First-principles data

formula  symmetry  case  method  remark  result  observed
ReSe4Ti  P-6m2  in the WReSe4 lattice  PBE+D3(BJ)  -  density of states N(E) averaged over approximately EF ± 0.2 eV 0.777 states/eV per atom; spin polarisation near the Fermi level 12.02 %  -
WMo  Cmmm  +1.5% shear strain between [100] and [001]  rev-vdW-DF2  -  density of states N(E) averaged over approximately EF ± 0.2 eV 0.542 states/eV per atom; elastic strain energy 1.384 meV/atom; shear stress σs 1.875 GPa  -
CGeSiSn  P3m1  under biaxial strain of -1% in the (0001) plane  GGA-PBEsol  -  density of states N(E) averaged over approximately EF ± 0.2 eV 0.076 states/eV per atom; elastic strain energy 2.942 meV/atom; mean in-plane stress σ∥ (positive = tensile) -2.514 GPa  -
TiPdGe  P-62m  -  GGA-PBEsol  -  density of states N(E) averaged over approximately EF ± 0.2 eV 0.494 states/eV per atom  -
CaCu4Ge4La  C2/m  -  r²SCAN  -  density of states N(E) averaged over approximately EF ± 0.2 eV 0.316 states/eV per atom  -
Ge3IrLa  I4mm  -  GGA-PBE  -  density of states N(E) averaged over approximately EF ± 0.2 eV 0.315 states/eV per atom  -
CGeSi2  Cm  +2% [010] uniaxial strain, lateral dimensions fixed  GGA-PBE  -  density of states N(E) averaged over approximately EF ± 0.2 eV 0.151 states/eV per atom  -
D023 Al3Zr  I4/mmm  P = 2.5 GPa  r²SCAN  -  density of states N(E) averaged over approximately EF ± 0.2 eV 0.250 states/eV per atom; melting temperature Tm 2015 K  Al3Zr (I4/mmm) at ambient pressure: melting point 1580 °C
C2CrTi  R-3m  -3.6% [0001] uniaxial strain  WC  -  density of states N(E) averaged over approximately EF ± 0.2 eV 0.574 states/eV per atom; mean carrier speed at the Fermi energy 2.724 10⁵ m/s  -
CoPtSe2  R-3m  -  GGA-PBEsol  -  density of states N(E) averaged over approximately EF ± 0.2 eV 0.777 states/eV per atom; mean carrier speed at the Fermi energy 2.990 10⁵ m/s  -
BrCILu2N  -  2D sheet  GGA-PBEsol  -  density of states N(E) averaged over approximately EF ± 0.2 eV 0.161 states/eV per atom  -
ordered Nb0.5Ta0.5Si  Pmm2  -3% [001] uniaxial strain  GGA-PBEsol  -  density of states N(E) averaged over approximately EF ± 0.2 eV 0.390 states/eV per atom; mean carrier speed at the Fermi energy 6.986 10⁵ m/s; elastic strain energy 7.673 meV/atom; tension-positive uniaxial stress -5.104 GPa  -
AlBMo MAB phase  -  P = 5 GPa  rev-vdW-DF2  -  density of states N(E) averaged over approximately EF ± 0.2 eV 0.230 states/eV per atom  -
Cu3Ru2  R-3m  under biaxial strain of -0.5% in the (0001) plane  LAK  -  density of states N(E) averaged over approximately EF ± 0.2 eV 0.733 states/eV per atom  -
wüstite (FeO)  -  -  r²SCAN  -  density of states N(E) averaged over approximately EF ± 0.2 eV 0.602 states/eV per atom; mean carrier speed at the Fermi energy 3.254 10⁵ m/s; spin polarisation near the Fermi level -99.92 %; highest spin moment of any atom 3.678 μB  ordered moment 4.03 μB (for Fe, for the composition Fe₀.₉₉O, at 8 K, by neutron diffraction, on a powder)
BrOTi  -  2D sheet  r²SCAN+rVV10  -  density of states N(E) averaged over approximately EF ± 0.2 eV 0.571 states/eV per atom  -
Al2CoRh  P4/mmm  -  WC  -  density of states N(E) averaged over approximately EF ± 0.2 eV 0.354 states/eV per atom; mean carrier speed at the Fermi energy 3.576 10⁵ m/s; spin polarisation near the Fermi level 23.98 %; highest spin moment of any atom 0.250 μB  -
WTiSi2  Pmm2  -  GGA-PBEsol  -  density of states N(E) averaged over approximately EF ± 0.2 eV 0.402 states/eV per atom; mean carrier speed at the Fermi energy 5.959 10⁵ m/s  -
RuPd2Co3Si3  Amm2  +1.5% shear strain between [001] and [100]  r²SCAN  -  density of states N(E) averaged over approximately EF ± 0.2 eV 0.469 states/eV per atom; spin polarisation near the Fermi level -18.68 %; highest spin moment of any atom 1.411 μB  -
MoO6Re  -  2D sheet  DFT-LDA  -  density of states N(E) averaged over approximately EF ± 0.2 eV 0.197 states/eV per atom  -
S2Se2TaW  P-6m2  -  DFT-LDA  -  density of states N(E) averaged over approximately EF ± 0.2 eV 0.453 states/eV per atom  -
TiW  Cmmm  +3% biaxial strain in the (010) plane, other dimensions held  vdW-DF-cx  -  density of states N(E) averaged over approximately EF ± 0.2 eV 1.540 states/eV per atom; mean carrier speed at the Fermi energy 3.701 10⁵ m/s  -
PdCo3  R-3m  -  WC  -  density of states N(E) averaged over approximately EF ± 0.2 eV 1.163 states/eV per atom; mean carrier speed at the Fermi energy 2.872 10⁵ m/s; spin polarisation near the Fermi level -71.23 %; highest spin moment of any atom 1.810 μB  -
BiFe2O6Ru  R3  -  GGA-PBEsol  doubtful  density of states N(E) averaged over approximately EF ± 0.2 eV 0.537 states/eV per atom; spin polarisation near the Fermi level -81.03 %; highest spin moment of any atom 3.551 μB  -